Calculations on CdPbSeTe in P3m1, trigonal with PET-MAD-S 1.6 (machine-learned potential) yield a heat of formation of -0.51 eV/atom. Calculations on Ba$_2$ZrTiO$_6$ in P4/mmm, tetragonal (under uniaxial strain of +3% in the [001] direction) with PBEsol0 yield a calculated bandgap energy of 3.92 eV. In experiments on unstrained Ba2ZrTiO6 (alloy, Pm-3m), the band gap is 3.3 eV (diffuse reflectance).